DFT results

formula  symmetry  case  method  remark  result  experimental value
cubic O3SrTi  Pm-3m, No. 221  (001) biaxial strain, ε = +4.5%  PET-OMAD-S (machine-learned potential)  -  energy relative to the unstrained cell 48.18 meV/atom; mean in-plane stress, positive in tension 13.43 GPa  -
AlGa2InN6Y2  P1, No. 1  (001) biaxial strain, ε = +0.8%  DFT-r2SCAN  -  hole mass (harmonic mean over directions) 1.518 m_e  -
rhombohedral AlBiO3  R3c, No. 161  at 5 GPa  DFT-PBEsol  -  lattice constant a 5.327 Å; lattice constant c 13.09 Å; density 8.795 g/cm³; mean distance to the nearest neighbour 1.969 Å; shortest distance from Al to its first shell of neighbours 1.874 Å; longest distance from Al to its first shell of neighbours 1.941 Å  AlBiO3 (R3c) at ambient pressure: a = 5.375, c = 13.391 Å (powder); AlBiO3 (perovskite, R3c) at ambient pressure: density = 8.201 g/cm³ (from unit-cell volume)
w-BN  -  +2.4% axial strain in the [1-100] direction  PET-OMAD-S (machine-learned potential)  -  energy relative to the unstrained cell 8.581 meV/atom; uniaxial stress, positive in tension 19.33 GPa  -
HfO6Pb2Ti  P4/mmm, No. 123  at 9 GPa  DFT-PBEsol  -  volume 13 Å³/atom  -
Ba2MnMoO6  Fm-3m  at 4 GPa  DFT-HSE06  -  largest spin moment on one atom 4.108 μB  Ba2MnMoO6 (Fm-3m) at ambient pressure: ordered moment = 3.87 μB (for Mn, 1.5 K, neutron powder diffraction)
Al3Ga3N5P  Cm, No. 8  -  DFT-PBEsol  -  shortest distance from Al to its first shell of neighbours 1.853 Å; longest distance from Al to its first shell of neighbours 1.924 Å  -
CaF2-type CoSi2  -  -3% biaxial strain parallel to (001), zero out-of-plane strain  DFT (LDA)  -  density of states within about 0.2 eV of the Fermi level 0.321 states/eV per atom; mean Fermi velocity 7.769 10⁵ m/s  -
CuOSSb  R3m, No. 160  at 8 GPa  PBEsol+D3  -  calculated smallest direct gap 1.517 eV  -
AlInO3  P6_3/mmc, No. 194  -  PET-OMat-S (machine-learned potential)  without LO-TO splitting  highest zone-center phonon 743 cm-1  -
C4Si3V  P3m1, No. 156  with the lattice vectors of ZrSi3C4  HSE03  -  largest spin moment on one atom 0.928 μB  -
AsGa4NP2  R3m, No. 160  -  DFT-PBE  -  density of states within about 0.2 eV of the Fermi level 0.067 states/eV per atom  -
GeIn2O7Sn  Cm, No. 8  -  DFT-PBE  doubtful  hole mass (harmonic mean over directions) 2.200 m_e  -
BiPb11  Pmm2, No. 25  +1.6% strain along [001], no Poisson relaxation  DFT-PBEsol  -  calculated band gap 0.0 eV  -
CoNiO2  P2/m  -  DFT-PBEsol  doubtful: the run may have ended in a false, metastable or unconverged electronic or spin state  density of states within about 0.4 eV of the Fermi level 0.975 states/eV per atom  -
O6SiTiZn2  R3, No. 146  -  DFT-PBEsol  -  formation energy -2.3 eV/atom  -
NbOBrI  -  sheet, -1.5% biaxial strain in its plane  rVV10  doubtful  energy relative to the unstrained cell 5.923 meV/atom; mean in-plane stress, positive in tension -1.991 N/m  -
CdO8W2Zn  P2, No. 3  -  DFT-PBEsol  doubtful  hole mass (harmonic mean over directions) 2.286 m_e  -
InAlAsSb  R3m  -  MACE-MPA-0 (machine-learned potential)  -  volume 29 Å³/atom  -
AlPS4  I222  +2.4% biaxial strain in the (001) plane, other dimensions held  r2SCAN+D3(BJ)  -  energy relative to the unstrained cell 5.931 meV/atom; mean in-plane stress, positive in tension 1.674 GPa  -
Li2S  Pn-3m  -  PET-OMAD-S (machine-learned potential)  -  volume 23 Å³/atom  Li2S (Fm-3m): volume = 15.62 Å³/atom (diffraction)
Al3GaIn4N8  Cm, No. 8  (001) biaxial strain, ε = -0.5%  DFT-PBE  -  longest distance from Ga to its first shell of neighbours 2.121 Å; strain normal to the (001) plane 0.386 %  -
HfZr4Ti3Si8  Pm  -0.75% biaxial strain in the (001) plane  DFT-PBE  -  density of states within about 0.4 eV of the Fermi level 0.357 states/eV per atom; energy relative to the unstrained cell 1.874 meV/atom; mean in-plane stress, positive in tension -2.384 GPa  -
Ga2SeTe  R3m, No. 160  -  MACE-MPA-0+D3(BJ) (machine-learned potential)  -  bulk modulus 32 GPa  -